Calculated properties

At the PBEsol level, Ta2Mo4Co7 (R3m) shows a total magnetic moment per atom of 0.04 μB/atom.

At the r2SCAN level, SrV3O6 (R3m) shows a total magnetic moment per atom of 0.50 μB/atom.

According to r2SCAN, Fe3Ni2 (Immm) has a total magnetic moment per atom of 1.96 μB/atom. Measurements on Fe0.6Ni0.4 (alloy, Fm-3m) find a saturation moment per atom of 1.8 μB (experimental value quoted from Swartzendruber et al.).

At the PBEsol level, Co3NiCu (R3m) (ε_[0001] = +0.8%, uniaxial) shows a total magnetic moment per atom of 1.11 μB/atom.